Simulation summary

Au (space group Fm3̄m) by DFT-PBE => atomic volume 18 Å³/atom; vs experimental value: volume = 16.88 Å³/atom (293 K, diffraction)